Calculated properties

hexagonal indium(II) selenide (space group P6_3mc) was studied in PBEsol, where its atomic volume equals 30.8 Å3/atom.
Ta7Cr3B8 (space group P6/mmm) was studied in PBE, where its atomic volume equals 11.1 Å3/atom.
Within PET-MAD-S 1.6 (machine-learned potential), monoclinic Sc5YN6 (space group P2/m) is found to have an atomic volume of 11.8 Å3/atom.
Within PBEsol, Ga7PAs5Sb (space group R3m) is found to have an atomic volume of 23.1 Å3/atom.
tetragonal Zr3GeO8 (space group I-42m) (-1% uniaxial strain along [100]) was studied in SevenNet-l3i5+D3(BJ) (machine-learned potential), where its atomic volume equals 11.2 Å3/atom. When unstrained Zr3GeO8 (I-42m) is measured, the volume is 10.91 Å³/atom (diffraction).
Within bond-order (force field), orthorhombic Cd3SeTe2 (space group Imm2) is found to have an atomic volume of 31.7 Å3/atom.
rhombohedral B4AlNP4 (space group R3m) was studied in GFN1-xTB (tight binding), where its atomic volume equals 12.0 Å3/atom.
Within PBEsol, In5Sb4As (space group R3m) (+3% uniaxial strain along [0001]) is found to have an atomic volume of 33.9 Å3/atom.
PtS2 (space group P-3m1) was studied in GFN1-xTB (tight binding), where its atomic volume equals 16.2 Å3/atom. In experiments on it, the volume is 18.26 Å³/atom (diffraction).
Within PET-OMat-S (machine-learned potential), Ga2AlN3 (space group R3) is found to have an atomic volume of 11.4 Å3/atom.
Within PET-OMat-S (machine-learned potential), monoclinic ZrSnS2Se2 (space group C2) (+1.5% uniaxial strain along [010]) is found to have an atomic volume of 33.3 Å3/atom.
Zr4ZnGeC2 (space group P-6m2) was studied in PET-MAD-S 1.6 (machine-learned potential), where its atomic volume equals 16.7 Å3/atom.